Computed values

Formula, Symmetry, Theory, Result, observed
nickel sulphate, Cmcm, r2SCAN+D3, local spin moment on Ni 1.68 μ_B, "ordered moment 2.1 μB (orthorhombic, for Ni, 4.2 K)"
B20 Eu9 Mg1 O41 S2, P63/m, "r2SCAN, at 300 K with vibrations", cell volume per atom 10 A^3/atom, -
orthorhombic strontium metaplumbate, Pnma, revPBE+D3, cell volume per atom 15 A^3/atom, volume 14.54 Å³/atom (diffraction)
NaCrSi2O6 pyroxene, -, r2SCAN+U, G_iso 80.2 GPa; isotropic Young's modulus 200 GPa; effective isotropic Poisson ratio 0.249; single-crystal elastic constant C11 231 GPa; single-crystal elastic constant C12 93.4 GPa; single-crystal elastic constant C13 59.8 GPa, -